HO [P41212] was studied in LDA, where its hole mass (harmonic mean over directions) equals 5.553 m_e, its shear modulus (Hill average) equals 30.78 GPa, its Young's modulus (Hill average) equals 75.67 GPa, its elastic constant C11 equals 144.7 GPa and its elastic constant C12 equals 24.49 GPa.

rhombohedral ordered Mg0.25Zn0.75O [R3m, no. 160] was studied in revTPSS, where its calculated smallest direct gap equals 1.011 eV. Experimentally, Mg0.25Zn0.75O (alloy, wurtzite, P63mc) has a band gap of 3.8 eV (film, 300 K, optical absorption).

Within r2SCAN+rVV10, cubic MnMg [Pm-3m, no. 221] (remark: not the ground state) is found to have a magnetic moment of 1.96 μB per atom.

Within PBEsol, monoclinic Al5InN6 [P2/m, no. 10] is found to have a mean distance from the Al site to its 6 nearest neighbours of 2.063 Å.

Within PBEsol, hexagonal Hf3Al3C5 [P63/mmc, no. 194] is found to have a volume of 11.8 Å³ per atom.

Within PBEsol, trigonal CoPdCu [P-3m1, no. 164] (-1.5% biaxial strain parallel to (0001)) is found to have a density of states within about 0.2 eV of the Fermi level of 0.895 states/eV per atom, a spin polarisation near the Fermi level of -59.45 %, a largest spin moment on one atom of 1.825 μB and an energy relative to the unstrained cell of 7.715 meV/atom.

triclinic Co2Ir2NiCu3 [P1, no. 1] (+1.6% biaxial strain parallel to (001)) was studied in PBE, where its magnetic moment equals 0.56 μB per atom.

Within HSE06@PBE, hexagonal Na2SrSnO4 [P-6m2, no. 187] (uniaxially strained by +0.8% along [0001]) is found to have a calculated smallest direct gap of 2.478 eV.

rhombohedral ordered K0.5Li0.5NbO3 [R3, no. 146] was studied in PBE, where its hole mass (harmonic mean over directions) equals 1.685 m_e.

tetragonal ordered Ni3Ge0.5Si0.5 [P4/mmm, no. 123] (-2% biaxial strain parallel to (001)) was studied in PBEsol, where its strain normal to the (001) plane equals 2.085 %.

Within PBEsol, trigonal TiSiC2 [P3m1, no. 156] (ordered, space group P3m1, 25% unlike pairs) is found to have an energy relative to the P63mc order of -35.43 meV/atom.

Ag2BrI [C2/m] (+1.2% shear strain between [010] and [100]) was studied in PBE+D3(BJ) (remark: doubtful), where its hole mass (harmonic mean over directions) equals 0.545 m_e.

cubic barium titanium oxide (-1.5% biaxial strain parallel to (110)) was studied in SevenNet-0 (machine-learned potential), where its volume equals 12.9 Å³ per atom. Experiment gives unstrained BaTiO3 (Pm-3m) a volume of 12.86 Å³/atom (diffraction).

tetragonal LaInN2 [P4/mmm, no. 123] (at 3 gigapascals) was studied in PBEsol, where its calculated band gap equals 0.00 eV.

Within PBEsol, zinc-blende ZnSe [F-43m] is found to have a density of 5.373 g/cm³, a mean distance to the nearest neighbour of 2.438 Å, a lattice constant a of 5.630 Å and a mean distance from the Se site to its 4 nearest neighbours of 2.438 Å. Measurements on it find a density of 5.27 g/cm³ (Irtran 4) and a = 5.67 Å (cubic).

CdZnS2 [P3m1] (-3.6% uniaxial strain along [0001]) was studied in PET-OMat-S (machine-learned potential), where its volume equals 22.8 Å³ per atom.

Within r2SCAN, monoclinic ZrPt7Si8 [Pm, no. 6] is found to have a calculated band gap of 0.00 eV.

Within LDA, tetragonal Pt3Ni3Pb2 [P-4m2, no. 115] (remark: doubtful) is found to have a density of states within about 0.2 eV of the Fermi level of 0.368 states/eV per atom.

tetragonal LiVF4 [I41md, no. 109] (+1.2% biaxial strain parallel to (100)) was studied in SevenNet-l3i5 (machine-learned potential), where its volume equals 11.7 Å³ per atom.

trigonal ordered CdSe0.5Te0.5 [P3m1, no. 156] was studied in MACE-MPA-0+D3(BJ) (machine-learned potential), where its formation energy equals -0.45 eV per atom.

Within r2SCAN, trigonal Zr10SiAsSb6 [P-31m, no. 162] (uniaxially strained by +2% along [0001]) is found to have a volume of 21.4 Å³ per atom.

Within revPBE, K2PtCl6-type Rb2WCl6 (-2% biaxial strain parallel to (111)) is found to have a volume of 31.3 Å³ per atom. Experimentally, unstrained Rb2WCl6 (Fm-3m) has a volume of 27.42 Å³/atom (293 K, diffraction).

Within SevenNet-0 (machine-learned potential), IrAg3N [Pm-3m] (remark: without LO-TO splitting) is found to have a highest zone-center phonon of 423 cm⁻¹.

C40 vanadium disilicide [P6422, no. 181] was studied in PBE, where its volume equals 12.8 Å³ per atom. When it is measured, the volume is 12.82 Å³/atom (diffraction).